According to HSE06+D3, beta-GaS (#194) (+0.75% uniaxial deformation along [11-20]) has a c-axis lattice parameter of 15.80 Å, a mass per unit volume of 3.824 g/cm3, a mean nearest-neighbour distance of 2.327 Å, a shortest center-to-vertex distance in the S coordination polyhedron of 2.327 Å, a maximum first-shell bond length around sulfur of 2.332 Å and a mean ε_trans of -0.081 %. As measured, unstrained GaS (2H hexagonal (beta), P63/mmc) has a = 3.587, c = 15.504 Å (X-ray diffraction). As measured, unstrained GaS (hexagonal, P63/mmc) has a density of 3.75 g/cm³.